{"compound": "Ta3NbRu2", "space_group": "P-1", "method": "r²SCAN+SOC", "remark": "doubtful: the cells may differ in a second way, such as a distortion that only some of them made, so their differences needn't come from the stated change", "electronic DOS in a window of about ±0.4 eV centered on the Fermi energy [states/eV per atom]": 0.704}
{"compound": "Cu₂MoCl₆", "space_group": "R3̄, #148", "system": "+1.5% biaxial strain in the (0001) plane, other dimensions held", "method": "r²SCAN+D3(BJ)", "magnetic moment per atom [Bohr magnetons per atom]": 0.22}
{"compound": "BaAuAg", "space_group": "C2/m", "method": "MACE-MPA-0 (machine-learned potential)", "volume per atom [Å³/atom]": 30.0}
{"compound": "NpPt", "space_group": "Cmcm, #63", "system": "+3% biaxial strain in the (001) plane, other dimensions held", "method": "PET-OMat-S (machine-learned potential)", "remark": "without LO-TO splitting", "highest phonon wavenumber at q = 0 (without LO–TO splitting) [cm⁻¹]": 103}
{"compound": "Ti₆Ga₂S", "space_group": "Fm3̄m, #225", "method": "PBEsol", "G_Hill [GPa]": 47.70, "aggregate Young's modulus Y (VRH) [GPa]": 126.9, "c11 [GPa]": 169.4, "c12 [GPa]": 102.6, "c44 [GPa]": 60.59, "Poisson's ratio (Voigt–Reuss–Hill average)": 0.331}
{"compound": "IrPd2", "space_group": "I4/mmm", "method": "PBEsol", "volume per atom [Å³/atom]": 14.4}
{"compound": "Co₂PdAl₄", "space_group": "Imm2, #44", "method": "vdW-DF-cx", "remark": "doubtful: it includes the strain energy of another functional's geometry", "E_form [eV/atom]": -0.35}
{"compound": "Sr₃MgFe₂O₉", "space_group": "P3m1, #156", "method": "PBEsol+DMFT", "maximum long-time d-shell magnetic moment in the paramagnetic phase [μB]": 2.854, "largest instantaneous d-shell magnetic moment [μB]": 3.122}
{"compound": "gamma-Ba₄Ta₂O₉", "space_group": "P6₃/m, #176", "system": "+2.4% uniaxial strain along [1-100]", "method": "HSE06", "a-axis length [Å]": 6.189, "length of lattice vector c [Å]": 16.36, "calculated density [g/cm^3]": 6.562, "mean distance to the closest neighbouring atom [Å]": 2.146, "minimum first-shell distance around Ta [Å]": 1.892, "largest Ta–ligand distance in the first coordination shell [Å]": 1.897, "measured": "unstrained Ba4Ta2O9 (P63/m): a = 6.189, c = 16.128 Å (diffraction)"}
{"compound": "Ge₂SnSi₃C₆", "space_group": "P1, #1", "method": "HSE06", "calculated direct band gap [eV]": 1.987}
{"compound": "cubic Laves phase NpOs₂", "method": "LDA", "electronic DOS in a window of about ±0.2 eV centered on the Fermi energy [states/eV per atom]": 1.705, "G_Hill [GPa]": 38.05, "aggregate Young's modulus Y (VRH) [GPa]": 108.9, "max. atomic spin moment m_s [μB]": 2.750, "Poisson's ratio (Voigt–Reuss–Hill average)": 0.431, "aggregate compressional wave velocity V_P [km s⁻¹]": 3.928, "measured": "ordered moment 0.4 μB (polycrystal, for Np, Mössbauer hyperfine field)"}
{"compound": "Mg₂LuBiO₆", "space_group": "R3, #146", "method": "MS0", "volume per atom [Å³/atom]": 12.0}
{"compound": "AtIBr₂", "space_group": "Cmc2₁, #36", "method": "r²SCAN+D3(BJ)", "harmonic average of the effective mass of holes over crystal directions [m_0]": 1.629}
{"compound": "RbK2Cu3P2", "space_group": "R-3m", "system": "+1.5% uniaxial strain along [11-20]", "method": "r²SCAN+rVV10", "harmonic average of the effective mass of holes over crystal directions [m_0]": 0.743, "E_strain [meV/atom]": 0.539, "uniaxial stress (tension positive) [GPa]": 0.496}
{"compound": "KAuH₃", "space_group": "I4/mmm, #139", "method": "evGW0@r²SCAN", "calculated direct band gap [eV]": 3.096}
{"compound": "NaAgZn₂F₆", "space_group": "P4/mmm, #123", "method": "HSE06", "calculated bandgap [eV]": 4.37}